Calculated properties

r2SCAN gives VFe4Co3Be16 in P-43m an average volume per atom of 9 Å^3/atom.
r2SCAN gives cubic CeNi in Fd-3m (nonmagnetic calculation) an average volume per atom of 19 Å^3/atom.
r²SCAN+rVV10 gives monoclinic ZnGaSi2P4 in C2 an average volume per atom of 19 Å^3/atom.
r²SCAN+rVV10 predicts that trigonal Zn3AlSb3 in P3 has an average volume per atom of 24 Å^3/atom.
r²SCAN+rVV10 gives monoclinic SiAs2S5 in C2 an average volume per atom of 27 Å^3/atom.
r²SCAN+rVV10 predicts that monoclinic Ge3SiTe5 in P21/c has an average volume per atom of 31 Å^3/atom.
r2SCAN predicts that orthorhombic ZrO2 in Pbcn has an average volume per atom of 12 Å^3/atom. In the lab, ZrO2 (P21/c) shows a volume of 11.70 Å³/atom (diffraction).
r²SCAN+rVV10 gives monoclinic BiInTe3 in P21/m an average volume per atom of 39 Å^3/atom.
r2SCAN predicts that tetragonal Sr4Ca4Ti3Ge5O24 in I41/a has an average volume per atom of 13 Å^3/atom.
r2SCAN predicts that cubic Li8O(SO4)3 in Fm-3c has an average volume per atom of 11 Å^3/atom.
r²SCAN+U predicts that trigonal NaMn2O3 in P-31m has an average volume per atom of 12 Å^3/atom.
r²SCAN+rVV10 gives orthorhombic Pd2Te in Ama2 an average volume per atom of 20 Å^3/atom.
r²SCAN+U gives Fe2O(SO4)2·8H2O in P-1 an average volume per atom of 11 Å^3/atom.
r2SCAN gives Au2RuO3 in Pm an average volume per atom of 14 Å^3/atom.
r2SCAN gives triclinic Sr2Zn2TiN4 in P-1 an average volume per atom of 15 Å^3/atom.
r²SCAN+rVV10 gives monoclinic CuSn2O3 in P21 (nonmagnetic calculation) an average volume per atom of 13 Å^3/atom.